DFT results

rhombohedral Au1 F6 K1 in R-3, no. 148, in the RbAuF6 lattice / r²SCAN+D3(BJ)-ATM / lowest optical phonon at the zone centre (negative if imaginary): 71.31 cm⁻¹ / mean electronic relative permittivity: 2.398 / long-wavelength refractive index (mean over directions): 1.549 / birefringence (extraordinary less ordinary index): 0.037
tetragonal Hf1 Mg2 Rh4 Zr1 in P4/mmm, no. 123 / DFT-HSE06 / density of states within about 0.2 eV of the Fermi level: 0.165 states/eV per atom
Sr3Bi2O8 in R-3m / HISS+SOC / electron effective mass: 0.40 m_e
rutile-type OsO2 / DFT-r2SCAN / volume: 10.6 Å³/atom [lab value: volume 10.75 Å³/atom (diffraction)]
monoclinic I5 Li1 Sn2 in C2, no. 5, uniaxial strain ∥ [100]: +2%, transverse dimensions constant / DFT-PBEsol / calculated band gap: 1.11 eV
tetragonal Fe1 O1 in P42/mmc, no. 131 / r²SCAN+SOC (remark: not the ground state) / magnetic moment: 1.02 μB/atom
YVSe4 in I41/amd / MS2 / electron effective mass: 0.62 m_e
β-MoNi4, -3% (001) biaxial strain / TM / calculated band gap: 0.00 eV [lab value: unstrained MoNi4 (I4/m): band gap 0 eV (metallic, no gap)]
rhombohedral Br6 Mn1 Na2 Sn1 in R3, no. 146 / DFT-r2SCAN / magnetic moment: 0.50 μB/atom
hexagonal Ca1 O1 in P63/mmc, no. 194 / r²SCAN+D4 / static dielectric constant: 12.6 [lab value: Ca1 O1 (NaCl type, Fm-3m): static permittivity 11.8]
tetragonal C1 Cd1 N2 in I-4m2, no. 119 / rev-vdW-DF2 / calculated band gap: 1.95 eV
orthorhombic Ge1 Ru4 Si3 Sr2 in Amm2, no. 38, 2.5 GPa / DFT-PBEsol / lowest optical phonon at the zone centre (negative if imaginary): 118.5 cm⁻¹
tetragonal Ge1 Se2 in P41212, no. 92 / r²SCAN-L / volume: 27.9 Å³/atom
TeO2 in Fdd2, +3% biaxial strain in the (001) plane, other dimensions held / DFT-PBEsol / energy relative to the unstrained cell: 10.75 meV/atom / mean in-plane stress, positive in tension: 3.423 GPa
rhombohedral Ba1 La1 N1 O1 in R3m, no. 160, +0.5% (10-10) biaxial strain / TM / volume: 19.8 Å³/atom
monoclinic Cd1 Mg2 S1 Se3 Zn1 in Cm, no. 8 / DFT-PBEsol / bulk modulus: 55 GPa
monoclinic Ga4 Lu1 S8 Sc1 in C2/m, no. 12 / DFT-PBEsol / mean distance from the Ga site to its first shell of neighbours: 2.453 Å
tetragonal Br4 Cs2 I2 Mn1 Sr1 in I4/mmm, no. 139 / DFT-HSE06 / calculated band gap: 4.44 eV
monoclinic Br2 Pt1 Se1 in P21/m, no. 11 / r²SCAN+rVV10 / lowest optical phonon at the zone centre (negative if imaginary): 45.81 cm⁻¹
tetragonal B2 Ni1 Ti2 in P4/mbm, no. 127 / optB86b-vdW / calculated band gap: 0.00 eV
Ge2MnSe4 in R-3m / SOGGA / magnetic moment: 0.48 μB/atom
rhombohedral As2 Pb1 S4 in R-3m, no. 166 / rVV10 / electron effective mass: 0.21 m_e
BeCd3Te4 in I-42m / DFT-HSE06 / calculated band gap: 2.00 eV
tetragonal Cu2 Hf1 Si2 in I4/mmm, no. 139 / DFT-PBEsol / resistivity times mean free path, ρλ (in the basal plane): 19.51 10⁻¹⁶ Ω m² / resistivity times mean free path, ρλ (along c): 25.71 10⁻¹⁶ Ω m² / Poisson's ratio (Hill average): 0.313 / longitudinal speed of sound in a polycrystal: 5.409 km/s / transverse speed of sound in a polycrystal: 2.822 km/s / elastic Debye temperature: 391.3 K